Simulation summary

compound, symmetry, method, result, experimental value
DyPt2Ge2, I4/mmm, DFT-r2SCAN, reflectivity (450 nm) 40 %; reflectivity (550 nm) 48 %; reflectivity (633 nm) 52 %; reflectivity (650 nm) 55 %, -
Bi1 Cl6 Cs1 Fe1, No. 5, r2SCAN+U+rVV10, Weiss temperature -0.76 K, -
CaLaGa3O7, Cmm2, DFT-r2SCAN, pressure derivative of the band gap 19.0 meV/GPa; theoretical V(dE_g/dV) -2.04 eV; theoretical slope of the minimum direct gap vs. ln(V/V_0) -2.04 eV; bulk modulus of elasticity 108 GPa, -
In2 Si1 Y5, No. 55, DFT-r2SCAN, density of states at the Fermi level 0.56 per eV per atom, -
Mn1 Rb1 S3 Zr1, No. 63, DFT-r2SCAN, saturation magnetization 0.33 T; spin polarization of the density of states at the Fermi level -100 %, -
EuAgAs, P63/mmc, DFT-r2SCAN, saturation magnetization 1.15 T; spin polarization of the density of states at the Fermi level 100 %, "saturation moment per atom 2.25 μB (single crystal, in a saturating field, along c, 2 K, dc magnetization at 9 T)"
La2Rh4SnP3, P-4m2, DFT-r2SCAN, absorptive part of the interband relative permittivity at 3 eV 10; absorptive part of the interband relative permittivity at 5 eV 11, -
K3Mg2SnCl9, P-3m1, r2SCAN+rVV10, electron DOS effective mass 0.45 m0; N_c at 300 K 7.5e+18 cm^-3; energy separation to the next conduction band 0.25 eV; hole eff. mass 2.6 m0; hole DOS effective mass 6.3 m0; effective valence band density of states (300 K) 3.9e+20 cm^-3, -
Fr1 Ga1 S1 Se1, No. 2, r2SCAN+rVV10, theoretical band-gap energy 3.09 eV, -
K2Pd3US6, Fmmm, r2SCAN shifted to the HSE06 gap, refractive index n along [100] at λ = 589 nm 2.43; refractive index along the b axis at 589 nm 2.49; refractive index along the c axis at 589 nm 2.51, -
Ga10 Nd3 Ni1, No. 47, DFT-r2SCAN, real dielectric function ε_1(633 nm) 4.6; imaginary permittivity ε″ at 633 nm 27, -
Rb3ScSb2, Ibam, r2SCAN+rVV10, "c-axis hole effective mass 0.43 m0; m*_h,a 0.94 m0; hole effective mass along b 21 m0", -
At1 Ba2 H3, No. 164, DFT-r2SCAN, average electron effective mass 0.60 m0, -
Ga1 Mn1 Ni2, No. 139, DFT-r2SCAN, V_zz at the Ni nucleus -1.98 ×10²¹ V/m²; electric field gradient asymmetry η at the nickel nucleus 0.00; Ni quadrupolar coupling magnitude 7.76 MHz; highest NQR transition frequency for Ni 3.88 MHz; V_zz at the Mn nucleus -0.23 ×10²¹ V/m²; electric field gradient asymmetry η at the manganese nucleus 0.00, -
Au4 Y1 Zr1, No. 123, DFT-r2SCAN, G 48.1 GPa; Young's modulus of elasticity 129 GPa; lateral contraction ratio ν 0.34; calculated density 13.6 g/cm^3; bulk modulus of elasticity 133 GPa; universal elastic anisotropy index 1.3, -
Al1 Au1 La1, No. 187, DFT-r2SCAN, NN Au–Al separation 2.69 angstrom; NN La–Al separation 3.19 angstrom; NN La–Au separation 3.29 angstrom, -
NaCdAsO4, Pnma, r2SCAN + SOC, valence-band spin-splitting energy 0.00 meV; spin-splitting coefficient α_VB 0.00 eV Å; SOC-induced conduction-band spin splitting 0.00 meV; conduction-band spin-splitting coefficient α 0.00 eV Å, -
Cl6 Co1 K1 Mn1, No. 1, DFT-HSE06, size of the largest magnetic moment inside any manganese atomic sphere 3.76 μ_B; size of the largest magnetic moment inside any cobalt atomic sphere 2.67 μ_B, -
Bi3 Sn3 Sr2, No. 189, r2SCAN+rVV10, "abs. cross section per particle volume (small sphere in water, 400–700 nm) 8.2 μm²/μm³; abs. cross section per particle volume (small sphere in water, 700–1350 nm) 3.0 μm²/μm³", -
Fe3PdAs8, P2/m, DFT-HSE06, theoretical band-gap energy 0.00 eV, -
Al2 In1 Ti3, No. 123, DFT-r2SCAN, 11 component of the elastic stiffness tensor in Voigt notation 213 GPa; 12 component of the elastic stiffness tensor in Voigt notation 61.1 GPa; 13 component of the elastic stiffness tensor in Voigt notation 79.6 GPa; 33 component of the elastic stiffness tensor in Voigt notation 179 GPa; 44 component of the elastic stiffness tensor in Voigt notation 103 GPa; 66 component of the elastic stiffness tensor in Voigt notation 49.5 GPa, -
C24H26N2O14Zn2, P-1, r2SCAN+rVV10, per-atom electron population of the occupied N(2p) states 3.5; occupied N 2p band centre relative to the VBM -5.46 eV; per-atom electron population of the occupied H(1s) states 0.6; occupied H 1s band centre relative to the VBM -6.68 eV; per-atom electron population of the occupied Zn(3d) states 9.9; occupied Zn 3d band centre relative to the VBM -5.46 eV, -
Nb9 O25 P1, No. 5, DFT-r2SCAN, distance to the convex hull 0.0 meV/atom; crystal binding energy relative to isolated atoms 6.64 eV per atom; calculated density 4.48 g/cm^3, -
Ag1 Ba1 Pt1, No. 187, DFT-r2SCAN, density of states at the Fermi level with spin-orbit coupling 0.34 per eV per atom, -